{"compound": "Fe3Si", "space_group": "Fm-3m", "method": "r2SCAN", "V/N [Å³/atom]": 11.1, "experimental value": "volume = 11.34 Å³/atom (diffraction)"}
{"compound": "Na2SrGeS4", "space_group": "R3c", "system": "on the r2SCAN structure", "method": "LC-ωPBE", "calculated minimum direct band gap [eV]": 8.96, "experimental value": "band gap = 3.8 eV (powder, optical absorption edge)"}
{"compound": "CsBa2SnS4Cl", "space_group": "P21/c", "method": "r2SCAN+rVV10", "V/N [Å³/atom]": 30.7, "experimental value": "volume = 30.44 Å³/atom (153 K, diffraction)"}
{"compound": "Ag4V2O7", "space_group": "Pbca", "method": "PBE+D3", "remark": "it relaxed far from the starting structure", "V/N [Å³/atom]": 13.9}
{"compound": "half-Heusler titanium nickel tin", "method": "AM05", "formation energy per atom [eV atom⁻¹]": -0.57}
{"compound": "scacchite (manganese(II) chloride)", "method": "BLYP", "remark": "it relaxed far from the starting structure", "spin magnetic moment of Mn [μB]": 4.38}
{"compound": "KEuSiS4", "space_group": "P21", "method": "revPBE+D3", "spin magnetic moment of Eu [μB]": 6.36}
{"compound": "CsCl-type ZrRu", "method": "PET-OMATPES (a learned potential that was trained on r2SCAN), at its own relaxed structure and not DFT's", "V/N [Å³/atom]": 17.4, "experimental value": "volume = 17.21 Å³/atom (diffraction)"}
{"compound": "Li2In2SiS6", "space_group": "Cc", "system": "structure from r2SCAN relaxation", "method": "HISS", "calculated minimum direct band gap [eV]": 3.75, "experimental value": "band gap = 3.61 eV"}
{"compound": "rock-salt SrO", "space_group": "Fm-3m", "method": "B3LYP", "G_iso [GPa]": 57.6, "effective isotropic Young modulus Y [GPa]": 142, "Poisson coefficient ν in the isotropic approximation": 0.232, "elastic constant C11 [GPa]": 164, "elastic constant C12 [GPa]": 50.3, "elastic constant C13 [GPa]": 50.3, "experimental value": "shear modulus = 58.7 GPa, Young's modulus = 143 GPa (cubic, 293 K, polycrystal average from single-crystal data), Poisson's ratio = 0.21 (cubic, polycrystal, 293 K), C11 = 168.2 GPa (single crystal, 240 K), C12 = 43.5 GPa (cubic, single crystal, 300 K)"}
{"compound": "Ni3Sn-type lanthanum trialuminide", "method": "MS2", "formation energy per atom [eV atom⁻¹]": -0.46, "experimental value": "formation enthalpy = -176 kJ/mol (powder, direct calorimetry)"}
{"compound": "cesium thulium zinc telluride (CsTmZnTe3)", "space_group": "Cmcm", "method": "PBE+D3", "formation energy per atom [eV atom⁻¹]": -1.06}
{"compound": "rhombohedral antimony telluride", "space_group": "R-3m", "method": "optB88-vdW", "formation energy per atom [eV atom⁻¹]": -0.11, "experimental value": "formation enthalpy = -56.5 kJ/mol (rhombohedral, 298 K)"}
{"compound": "stibnite antimony trisulfide", "space_group": "Pnma", "method": "rev-vdW-DF2", "formation energy per atom [eV atom⁻¹]": -0.32, "experimental value": "formation enthalpy = -158 kJ/mol (orthorhombic)"}
{"compound": "claudetite (arsenic trioxide)", "space_group": "P21/c", "system": "after r2SCAN+rVV10 structural relaxation", "method": "QSGW", "calculated band gap E_g [eV]": 7.05, "experimental value": "band gap = 4.0 eV (monoclinic)"}
{"compound": "α-magnesium hydride", "space_group": "P42/mnm", "system": "structure from r2SCAN relaxation", "method": "TASK", "calculated band gap E_g [eV]": 6.00}
{"compound": "tetragonal thallium indium diselenide", "space_group": "I4/mcm", "method": "PBE0", "calculated band gap E_g [eV]": 1.85, "experimental value": "band gap = 1.22 eV (single crystal, 300 K, indirect)"}
{"compound": "Ni3Si (trinickel silicide)", "space_group": "Pm-3m", "method": "r2SCAN+rVV10", "V/N [Å³/atom]": 10.3}
{"compound": "wurtzite zinc oxide", "method": "HSEsol", "remark": "the highest polar mode's", "TO phonon frequency at Γ [cm-1]": 415, "experimental value": "zone-centre TO phonon = 380 cm⁻¹ (wurtzite, A1, bulk, Raman)"}
{"compound": "Ca2Ta2O7 (calcium pyrotantalate)", "space_group": "C2", "method": "r2SCANh", "formation energy per atom [eV atom⁻¹]": -3.33}
{"compound": "GdPd intermetallic", "space_group": "Cmcm", "method": "rev-vdW-DF2", "remark": "in its own antiferromagnetic order", "magnetization M [μ_B/atom]": 0.00}
{"compound": "Ba2GdInSe5", "space_group": "Cmc21", "method": "PBE0", "calculated band gap E_g [eV]": 2.75, "experimental value": "band gap = 2.24 eV (diffuse reflectance)"}
{"compound": "Nb2CAs MAX phase", "system": "structure from r2SCAN relaxation", "method": "RPA", "bulk elastic modulus [GPa]": 216, "experimental value": "bulk modulus = 224 GPa (295 K, synchrotron X-ray diffraction in a diamond anvil cell to 41 GPa)"}
{"compound": "Pd2ZrSn intermetallic", "space_group": "Fm-3m", "method": "revPBE", "formation energy per atom [eV atom⁻¹]": -0.71}